Calculated properties

## cubic SnTe
BEEF-vdW results
lattice constant a: 6.484 Å
expt.: a = 6.313 Å (300 K)

## LBO (LiB3O5) (space group Pna2_1)
PBE+D3 results
lattice constant a: 8.388 Å
lattice constant b: 7.360 Å
lattice constant c: 5.227 Å
expt.: a = 8.452, b = 7.387, c = 5.202 Å (148 K, diffraction, on the paper's own axes)

## K2NiF4-type Sr2TiO4
r2SCAN+D4 results
lattice constant a: 3.880 Å
lattice constant c: 12.558 Å
expt.: a = 3.886, c = 12.592 Å (tetragonal layered perovskite, reference powder diffraction card, X-ray diffraction)

## AgNbO3 (space group Pbcm)
AM05 results
lattice constant a: 5.543 Å
lattice constant b: 5.622 Å
lattice constant c: 15.508 Å
expt.: a = 5.546, b = 5.603, c = 15.636 Å (292 K, diffraction, on the paper's own axes)